HSE06 hybrid DFT run on Cd4MgHgSe5Te (Cm) finished: crystal density = 5.577 g/cm3, mean NN distance = 2.650 Å, a-axis length = 16.18 Å, lattice constant b = 4.387 Å, c = 10.42 Å, conventional unit cell angle β = 105.4 degrees
DFT (PBEsol) run on CuInBi intermetallic (P63mc) finished: calculated bandgap energy = 0.00 eV
HSE06 hybrid DFT run on LiBaZnF6 (lithium barium zinc fluoride) (P312) (remark: doubtful: a missing or small moment may come from starting with too little spin, or none) finished: electronic DOS in a window of about ±0.2 eV centered on the Fermi energy = 0.882 states/eV per atom
DFT (PBEsol) run on Rb2KInI2Br2 (P2/m) finished: polycrystalline shear wave velocity = 1.300 km/s, Debye temperature ΘD from the average sound velocity = 125.0 K
DFT (PBEsol) run on Al4S2TeSe3 (P1) finished: static k value = 9.1
MACE-MPA-0 (machine-learned potential) run on trirutile nickel tantalate finished: volume per atom = 11.7 A^3/atom; vs experiment: volume 11.33 Å³/atom (diffraction)
r2SCAN meta-GGA run on Ba2PdPtH8 (barium palladium platinum hydride) (C2/m) finished: a-axis length = 8.693 Å, lattice constant b = 5.098 Å, c = 8.698 Å, crystal density = 5.659 g/cm3, mean NN distance = 1.837 Å, conventional unit cell angle β = 117.2 degrees
rMS-RPBEl run on AlTe (C2/m) finished: electronic DOS in a window of about ±0.4 eV centered on the Fermi energy = 0.411 states/eV per atom
HSE06 hybrid DFT run on CaCu2Sn2 intermetallic (C2/m), [001] axis strained uniaxially by -1.5% (remark: without LO-TO splitting) finished: top zone-centre optical mode = 221 cm⁻¹
r2SCAN meta-GGA run on ZrNi2P2 (zirconium nickel phosphide) (I4/mmm), biaxial ε∥ = -1%, (100) plane finished: volume per atom = 12.7 A^3/atom
PET-OMat-S (machine-learned potential) run on Pt2PdGe (Fmmm) finished: lowest zone-center optical phonon frequency (negative if imaginary) = -33.18 cm⁻¹
DFT-LDA run on Ta5W intermetallic (P-3m1), under an applied pressure of 16 GPa finished: calculated bandgap energy = 0.00 eV